DFT-PBEsol predicts that Al2GaN3 (Cm) (Cm order with 39% unlike pairs) has a calculated direct band gap of 3.048 eV. In the lab, Al2GaN3 (alloy, P63mc) shows a band gap of 4.87 eV (film, optical transmittance and reflectance).

GW (G0W0 from PBE) gives ordered Ga0.75Al0.25N (Pm) (at 4 GPa) a calculated direct band gap of 3.853 eV. Experimentally, Ga0.75Al0.25N (alloy, P63mc) has a band gap of 3.95 eV (film, 106 nm, 300 K, spectroscopic ellipsometry).

DFT (r2SCAN) predicts that silicon dioxide (SiO2) (C2221) has a calculated direct band gap of 6.322 eV. Experiment gives SiO2 (P42/mnm) an optical gap of 8.75 eV (single crystal, 290 K, optical absorption threshold).

DFT-PBE predicts that AlGe2TaO6 (Fm-3m) has a calculated direct band gap of 2.044 eV.

HSE03 gives Cs2AgLaCl6 (Fm-3m) a calculated direct band gap of 5.358 eV.

hybrid DFT (HSE06) gives TaSbO5 (Pm) a calculated direct band gap of 3.209 eV.

GW (G0W0 from PBE) gives delta-HAlO2 (Pmn21) (at 10 GPa) a calculated direct band gap of 9.105 eV.

PBE0@PBE predicts that MoWS3Te (P3m1) (-3% biaxial strain in the (0001) plane) has a calculated direct band gap of 2.223 eV.

PBE0@PBE gives zinc-blende aluminium arsenide (F-43m) (+1.6% biaxial strain in the (110) plane, other dimensions held) a calculated direct band gap of 3.094 eV. Experimentally, unstrained AlAs (zincblende, F-43m) has a smallest direct gap of 2.95 eV (300 K).

GW (G0W0 from PBE) gives GaAlSb2 (R3m) a calculated direct band gap of 0.940 eV.

LAK gives ReW2NbSe8 (Pmm2) a calculated direct band gap of 1.120 eV.

DFT-PBE gives SrHfO2F2 (R3m) (on the lattice of BaHfO2F2) a calculated direct band gap of 4.543 eV.

r2SCAN+D3(BJ) predicts that trigonal Se (P3221) (+1% biaxial strain in the (0001) plane) has a calculated direct band gap of 1.359 eV. In experiments on unstrained Se (P3221), the smallest direct gap is 1.95 eV (at an unstated temperature).

DFT (r2SCAN) gives Ba2LaAsO6 (Fm-3m) a calculated direct band gap of 4.387 eV.

PBE0@PBE predicts that HgMgSeTe (R3m) has a calculated direct band gap of 1.669 eV.

DFT-PBEsol predicts that GaIn2BAs4 (I-4) has a calculated direct band gap of 0.464 eV.